Calculated properties

monoclinic As₂Te₃ by revPBE+D3 => isotropic shear modulus 31.4 GPa, tensile modulus (isotropic) 75.5 GPa, effective isotropic Poisson ratio 0.200, elastic modulus C11 81.5 GPa, elastic modulus C12 8.6 GPa, elastic modulus C13 17.5 GPa
ferroelectric LiTaO3 (R3c) by PBE => a 5.194 angstrom, c lattice constant 13.924 angstrom [experiment: a = 5.151, c = 13.775 Å (synchrotron powder X-ray diffraction)]
MnPSe₃ (#148) by r²SCAN+D4 => E_form -0.52 eV/atom
Cs3As (P63cm) by r2SCAN => computed band gap Eg 0.29 eV
ZrIr (Pm-3m) by PBE0 => a 3.289 angstrom [experiment: a = 3.318 Å (diffraction)]
Li2O (Fm-3m) by optB86b-vdW => E_form -1.96 eV/atom [experiment: formation enthalpy -142.3 kcal/mol, or -2.057 eV/atom (298 K)]
hexagonal WC (P-6m2) by rVV10 => bulk modulus B 369 GPa [experiment: bulk modulus 384 GPa (WC type)]
double perovskite TaYBa₂O₆ (#225) by PBEsol => volume 14.9 Å3/atom
chalcopyrite CdSiP₂ by r²SCAN+rVV10 => energy required to separate the solid into free neutral atoms 3.59 eV/atom
diopside (CaMgSi2O6) (C2/c) by LAK => E_form -3.19 eV/atom [experiment: formation enthalpy -3206.2 kJ/mol (diopside, 298 K)]
hexagonal CdS by PBE0 (remark: of the electrons alone, at long wavelengths) => optical refractive index 2.25, Δn 0.0136 [experiment: refractive index 2.5 (greenockite), size of the birefringence 0.03 (single crystal)]
YCl₃ (#12) by PBE0 => a 6.964 angstrom, unit-cell parameter b 12.052 angstrom, c lattice constant 7.123 angstrom, ∠(a, c) 108.22 ° [experiment: a = 6.92, b = 11.94, c = 6.44 Å (diffraction, on the paper's own axes)]
Mg₁₀Si₃O₁₈H₄ (#34) by r²SCAN+rVV10 => elastic modulus C33 297 GPa, elastic modulus C44 95.1 GPa, elastic modulus C66 95.2 GPa
ZnBi₂B₂O₇ (#32) by HSE06 => bulk modulus B 95 GPa
RhGd (#221) by r2SCAN => volume 20.5 Å3/atom [experiment: volume 20.27 Å³/atom (diffraction)]
NbAgO₃ (#57) by PBEsol => volume 12.0 Å3/atom [experiment: volume 12.15 Å³/atom (292 K, diffraction)]